First-principles data

In<sub>5</sub>P<sub>3</sub>As<sub>2</sub> (Cm, no. 8), -1% uniaxial strain along [001] by DFT (PBE) => mean atomic volume 27.5 A^3/atom
PdFe (Pm-3m, no. 221) by DFT (PBEsol) (remark: not the ground state) => mean atomic volume 13.5 A^3/atom
BiSb (R3m, no. 160) by vdW-DF-C09 => mean atomic volume 33.1 A^3/atom
La5AgPb3 (P63/mcm), +1.6% biaxial strain in the (10-10) plane by DFT (PBE) => mean atomic volume 33.4 A^3/atom
SnGe2Si2 (Cm), -3% biaxial strain in the (100) plane by DFT (PBEsol) => mean atomic volume 22.7 A^3/atom
Cu<sub>2</sub>Ru (Fm-3m, no. 225) by PET-OMat-S (machine-learned potential) => mean atomic volume 15.6 A^3/atom
Ge<sub>2</sub>Sn (P3m1, no. 156), -2.25% biaxial strain in the (0001) plane by DFT (PBE) => mean atomic volume 26.9 A^3/atom
O1-TiLiS<sub>2</sub> by DFT (PBEsol) => mean atomic volume 15.4 A^3/atom [observed: volume = 16.03 Å³/atom (diffraction)]